{"compound": "ZrCaN2", "space_group": "R-3m", "method": "r²SCANh", "static k value": 71.6}
{"compound": "ν-dysprosium borate", "method": "r²SCAN", "static k value": 11.6}
{"compound": "Mo2TaO6", "space_group": "P42/mnm", "method": "HSE06", "static k value": 30.1}
{"compound": "TiBi12O20", "space_group": "I23", "lab value": "static permittivity = 46", "method": "r²SCANh", "static k value": 43.1}
{"compound": "delafossite AgLuO2", "method": "HSE06", "static k value": 9.7}
{"compound": "In2Sc4O9", "space_group": "P-3c1", "method": "PBE0", "static k value": 15.6}
{"compound": "Ge4Te3Se", "space_group": "R3m", "method": "HSEsol", "static k value": 99.6}
{"compound": "CoZnSi2O6", "space_group": "C2/c", "method": "r²SCAN+U, with HSE06's ε∞", "static k value": 7.3}
{"compound": "Al3InTe4", "space_group": "P63mc", "method": "HSEsol", "static k value": 8.8}
{"compound": "AlMg2AgTe4", "space_group": "I-42m", "method": "r²SCANh", "static k value": 7.9}
{"compound": "V2AlBa2F11", "space_group": "P32", "method": "r²SCAN+U, with HSE06's ε∞", "static k value": 9.5}
{"compound": "hexagonal BaAl2O4", "space_group": "P63", "method": "r²SCANh", "static k value": 10.7}
{"compound": "Sr2B2O5", "space_group": "P21/c", "method": "r²SCANh", "static k value": 7.2}
{"compound": "gamma-gallium selenide", "space_group": "R3m", "lab value": "GaSe (phase not stated): static permittivity = 10.6 (in the basal plane)", "method": "HSE06+D3", "static k value": 9.0}
{"compound": "Ti3Sr2O8", "space_group": "C2/m", "method": "r²SCANh", "static k value": 65.6}
{"compound": "Sn3Ba2O8", "space_group": "C2/m", "method": "r²SCAN0", "static k value": 9.3}
{"compound": "LaLiSe2", "space_group": "R-3m", "method": "HSE06", "static k value": 23.3}
{"compound": "Bi3LaTe6", "space_group": "P21/m", "method": "r²SCAN+rVV10", "static k value": 35.8}
{"compound": "Al6Ba2O11", "space_group": "Pnnm", "method": "PBE0", "static k value": 10.4}
{"compound": "Mg4HgS5", "space_group": "R3m", "method": "r²SCANh", "static k value": 8.0}
{"compound": "scheelite-type dysprosium niobate", "lab value": "DyNbO4 (C2/c): static permittivity = 17.8 (ceramic, microwave frequency (GHz))", "method": "r²SCAN", "static k value": 18.6}
{"compound": "ZrGeO4", "space_group": "I41/a", "method": "PBE0", "static k value": 16.5}
{"compound": "Mo3Li4O8", "space_group": "C2", "method": "r²SCAN+U, with HSE06's ε∞", "static k value": 24.3}
{"compound": "alpha-dibismuth trimolybdenum dodecaoxide", "lab value": "static permittivity = 19 (ceramic, at microwave frequency)", "method": "HSE06", "static k value": 21.2}